{"compound": "Sn7C", "space_group": "Cm, No. 8", "method": "MACE-MPA-0 (machine-learned potential)", "volume per atom [A^3/atom]": 30.3}
{"compound": "ordered LaAl0.5Ga0.5O3", "space_group": "P4/mmm, No. 123", "method": "DFT (LDA)", "remark": "doubtful: it includes the strain energy of another functional's geometry", "formation energy per atom [eV/atom]": -3.29}
{"compound": "Ba2ZrSnO6", "space_group": "P4/mmm", "system": "-1.2% biaxial strain in the (001) plane", "method": "DFT-PBE", "effective mass of electrons [m_e]": 0.31}
{"compound": "ordered RuGe0.75Si0.25", "space_group": "R3, No. 146", "method": "PET-MAD-S 1.6+D3(BJ) (machine-learned potential)", "GH [GPa]": 71.29, "Hill Young's modulus EH [GPa]": 186.1, "elastic stiffness constant C11 [GPa]": 272.2, "elastic stiffness constant C12 [GPa]": 111.4, "elastic stiffness constant C13 [GPa]": 92.61, "elastic stiffness constant C33 [GPa]": 293.2}
{"compound": "Sc2InN3", "space_group": "C2/m, No. 12", "system": "C2/m-ordered, unlike-pair fraction 44%", "method": "DFT-PBE", "volume per atom [A^3/atom]": 11.9}
{"compound": "GaAlO3", "space_group": "R3m, No. 160", "system": "ε_biax = +0.8% in the (11-20) plane", "method": "DFT-PBEsol", "length of lattice vector a [Å]": 3.090, "unit-cell parameter c [Å]": 17.68, "D_calc [g/cm3]": 4.967, "mean nearest-neighbour (NN) spacing [Å]": 1.894, "shortest center-to-vertex distance in the O coordination polyhedron [Å]": 1.777, "longest O–X distance (X = first-shell neighbor) [Å]": 2.061}
{"compound": "ordered Mg0.5Cd0.5S", "space_group": "R-3m, No. 166", "method": "HSE06@PBE", "computed Eg [eV]": 2.40}
{"compound": "hcp Cu", "space_group": "P63/mmc", "system": "+3% uniaxial strain along [11-20]", "method": "MACE-MPA-0 (machine-learned potential)", "min. optical phonon freq. at Γ (imag. as negative) [cm-1]": 98.06}
{"compound": "Ni3S2", "space_group": "R32", "method": "RPBE+SOC", "computed Eg [eV]": 0.00, "experimental value": "band gap 0 eV (a metal, no gap)"}
{"compound": "ordered Mg0.25Zn0.75O", "space_group": "P-4m2, No. 115", "system": "uniaxial [110] strain of +4.5%, laterally clamped", "method": "rigid-ion Morse (force field)", "remark": "without LO-TO splitting", "highest-frequency Γ mode without LO–TO splitting [cm-1]": 627}
{"compound": "beta-silicon carbide", "system": "+2.25% biaxial (110) strain at constant perpendicular cell length", "method": "DFT-PBEsol", "one-third of the trace of the high-frequency dielectric tensor": 7.255, "direction-averaged n(0)": 2.693, "experimental value": "unstrained SiC (zincblende, F-43m): electronic permittivity 6.48; unstrained SiC (β, F-43m): refractive index 2.6264 (at 691 nm)"}
{"compound": "LuCoMnO4", "space_group": "R3m, No. 160", "system": "ε_biax = -4.5% in the (0001) plane", "method": "PET-OMat-S (machine-learned potential)", "strain-induced change in total energy [meV atom⁻¹]": 43.69, "mean biaxial stress (tension positive) [GPa]": -13.34}
{"compound": "WMo2ReS8", "space_group": "P3m1", "method": "PBE+D3(BJ)", "density of states N(E) averaged over approximately EF ± 0.4 eV [states/eV per atom]": 0.254, "spin polarization near the Fermi level [%]": 11.08, "largest atomic spin magnetic moment [μB]": 0.246}
{"compound": "Au2BiSbS4", "space_group": "Cc, No. 9", "system": "+1% uniaxial strain parallel to [001]", "method": "DFT-PBE", "remark": "doubtful", "effective mass of electrons [m_e]": 0.86}
{"compound": "B6N5P", "space_group": "P-6m2, No. 187", "method": "r2SCAN+D3(BJ)", "volume per atom [A^3/atom]": 10.1}
{"compound": "Ni3Al4", "space_group": "R-3m, No. 166", "system": "+4.5% shear deformation between [0001] and [1-100]", "method": "DFT-PBEsol", "mean nearest-neighbour (NN) spacing [Å]": 2.396, "shortest center-to-vertex distance in the Ni coordination polyhedron [Å]": 2.385, "longest Ni–X distance (X = first-shell neighbor) [Å]": 2.739}
{"compound": "mu-Nb7Co6", "system": "ε_biax = +0.75% in the (0001) plane", "method": "DFT-PBE", "volume per atom [A^3/atom]": 14.4}
{"compound": "CrReS6", "space_group": "P4/m, No. 83", "system": "P = 5 GPa", "method": "DFT-r2SCAN", "density of states N(E) averaged over approximately EF ± 0.2 eV [states/eV per atom]": 0.407}
{"compound": "W3ZrSi5", "space_group": "Cm, No. 8", "method": "optB88-vdW", "computed Eg [eV]": 0.00}
{"compound": "DyMn2Si2", "space_group": "I4/mmm", "method": "DFT-PBEsol", "density of states N(E) averaged over approximately EF ± 0.2 eV [states/eV per atom]": 1.693, "spin polarization near the Fermi level [%]": -72.32, "largest atomic spin magnetic moment [μB]": 4.757}
{"compound": "CsAg2I3", "space_group": "Cmcm, No. 63", "method": "DFT-PBEsol", "K0 [GPa]": 11}
{"compound": "ZrPtNi2Si4", "space_group": "Pm, No. 6", "method": "DFT-PBE", "density of states N(E) averaged over approximately EF ± 0.2 eV [states/eV per atom]": 0.382}
{"compound": "Ga2AlN3", "space_group": "P3m1, No. 156", "system": "ε_biax = -1% in the (11-20) plane", "method": "PET-OMAD-S (machine-learned potential)", "volume per atom [A^3/atom]": 10.9}
{"compound": "HgRuP2", "space_group": "R3m, No. 160", "method": "DFT-r2SCAN", "density of states N(E) averaged over approximately EF ± 0.2 eV [states/eV per atom]": 0.741, "mean Fermi speed [10⁵ m/s]": 3.984}